compound; symmetry; system; observed; method; remark; result
CuCs2H4; I4/mmm, tetragonal; -; -; hybrid DFT (HSE06); doubtful: it includes the strain energy of another functional's geometry; formation energy per atom 0.0 eV/atom
TaSi7C8; P3m1; -; -; DFT (r2SCAN); -; "mass per unit volume 4.547 g/cm³; nearest-neighbor distance averaged over all atoms 1.902 Å; cell parameter a 3.108 Å; c-axis length 20.68 Å; Ta-site bond length averaged over the 4 nearest neighbours 2.066 Å"
CoAuS2; P6_3/mmc, hexagonal; -; -; MACE-MPA-0 (machine-learned potential); -; formation energy per atom -0.3 eV/atom
PbAlCo; Pnma, orthorhombic; -; -; DFT-PBEsol; -; average volume per atom 17 Å3/atom
Cu2CaSrAs2; P-3m1, trigonal; -0.75% axial strain in the [0001] direction; -; DFT-PBEsol; -; "density of states within about 0.2 eV of the Fermi energy 0.109 states/eV per atom; strain energy 0.386 meV/atom; uniaxial tensile stress (negative in compression) -0.559 GPa"
Sr2GeO4; Fddd, orthorhombic; +1.6% axial strain in the [100] direction; -; DFT (r2SCAN); -; "cell parameter a 6.693 Å; b-axis length 10.44 Å; c-axis length 13.02 Å; mass per unit volume 4.555 g/cm³; nearest-neighbor distance averaged over all atoms 1.976 Å; min. O–1NN distance 1.774 Å"
ZnNi9Sb2; I4/mmm, tetragonal; I4/mmm chemical order, 56% hetero-pairs; -; DFT (r2SCAN); -; "density of states within about 0.4 eV of the Fermi energy 0.775 states/eV per atom; E − E(P4/mmm ordering) 0.280 meV/atom"
Ni2TiZrSi2; R3m, rhombohedral; -; -; DFT-PBEsol; -; min. optical phonon freq. at Γ (imag. as negative) 147.2 1/cm
MgTi4SiC2; P-6m2, hexagonal; -; -; PET-OMAD-S (machine-learned potential); without LO-TO splitting; highest optical phonon frequency at Γ 661 1/cm
CuAg2PO4; P1, triclinic; +1.6% strain along [001], no Poisson relaxation; -; SevenNet-l3i5 (machine-learned potential); -; "strain energy 0.598 meV/atom; uniaxial tensile stress (negative in compression) 0.827 GPa"
zinc-blende CdSe; F-43m, cubic; -; CdSe (wurtzite, P63mc): bulk modulus 53 GPa; Stillinger-Weber (force field); -; bulk modulus B0 54 GPa
HfNi7; P-6m2; -; -; DFT (r2SCAN); -; "density of states within about 0.2 eV of the Fermi energy 1.320 states/eV per atom; electron spin polarization in an energy window around EF -72.02 %; highest spin magnetic moment among all atomic sites 0.661 μB"
C12H4F4At2O2; P-1, triclinic; -; -; HSE06+D3(BJ); -; "calculated direct band gap 1.865 eV; hole effective mass (harmonic mean over directions) 6.295 m_e"
Li5NiTi2; I4/mmm, tetragonal; using the Ti2NiZn5 cell parameters; -; HISS; -; calculated band gap 0.0 eV
In2Al2NAs3; Pmm2; -; -; DFT (r2SCAN); -; density of states within about 0.2 eV of the Fermi energy 0.021 states/eV per atom
Ag2Ge3; P6_3/mmc, hexagonal; -; -; DFT-PBEsol; -; average volume per atom 20 Å3/atom
H3Se2; P1, triclinic; under 1 GPa pressure; -; HSE06+D3; -; conduction-band effective mass 0.45 m_e
B2 FeCo; -; -; volume 11.66 Å³/atom (diffraction); MEAM (force field); -; average volume per atom 12 Å3/atom
epsilon-InSe; -; -; -; MACE-MPA-0+D3(BJ) (machine-learned potential); -; average volume per atom 30 Å3/atom
Au2CoSn; P4/mmm; -; -; TM; doubtful: it relaxed to a cell whose proportions differ from the given one's by over 8%; formation energy per atom 0.1 eV/atom
Al7InAs8; Pmm2, orthorhombic; -; -; SCAN; doubtful; hole effective mass (harmonic mean over directions) 0.267 m_e
Ba6Se4S; C2/m, monoclinic; -; -; DFT-PBEsol; -; average volume per atom 38 Å3/atom
Nb2Co; P-3m1; -; -; DFT-PBEsol; -; average volume per atom 15 Å3/atom
3R-CuScO2; -; under biaxial strain of +4.5% in the (11-20) plane; unstrained CuScO2 (3-layer polytype, R-3m): optical gap 3.88 eV (powder, UV-vis absorption spectra); hybrid DFT (HSE06); -; "calculated direct band gap 3.751 eV; strain energy 49.66 meV/atom; half-trace of the in-plane stress tensor (compression negative) 13.23 GPa"
Ag2HfWO6; R3; -; -; DFT (r2SCAN); -; formation energy per atom -2.1 eV/atom
Al3B3N4As2; P3m1, trigonal; under biaxial strain of -0.5% in the (0001) plane; -; r2SCAN+rVV10; -; "density of states within about 0.4 eV of the Fermi energy 0.093 states/eV per atom; strain energy 0.730 meV/atom; half-trace of the in-plane stress tensor (compression negative) -1.858 GPa"
MnSnNi6; P4/mmm; -; -; AM05; -; "density of states within about 0.4 eV of the Fermi energy 1.083 states/eV per atom; electron spin polarization in an energy window around EF 10.27 %; highest spin magnetic moment among all atomic sites 3.047 μB"
CuLuBaS2Te; Cmcm, orthorhombic; -; -; DFT (r2SCAN); -; "cell parameter a 4.063 Å; b-axis length 14.49 Å; c-axis length 10.86 Å; mass per unit volume 5.895 g/cm³; nearest-neighbor distance averaged over all atoms 2.582 Å"
RhIrFe2Al4; P4/mmm, tetragonal; -; -; PET-OMat-S (machine-learned potential); -; bulk modulus B0 193 GPa
orthorhombic Bi2Se3; -; under biaxial strain of -0.75% in the (001) plane; -; DFT-PBEsol; -; "strain energy 0.644 meV/atom; half-trace of the in-plane stress tensor (compression negative) -0.484 GPa"
GaZnNiRh; F-43m, cubic; under biaxial strain of +3.6% in the (110) plane; -; SCAN; -; "density of states within about 0.2 eV of the Fermi energy 0.410 states/eV per atom; mean magnitude of the group velocity on the Fermi surface 5.240 10⁵ m/s; strain energy 22.92 meV/atom; half-trace of the in-plane stress tensor (compression negative) 7.997 GPa"
ZnCuS2O8; C2/m, monoclinic; -; -; DFT-PBEsol; -; total magnetic moment per atom 0.1 Bohr magnetons per atom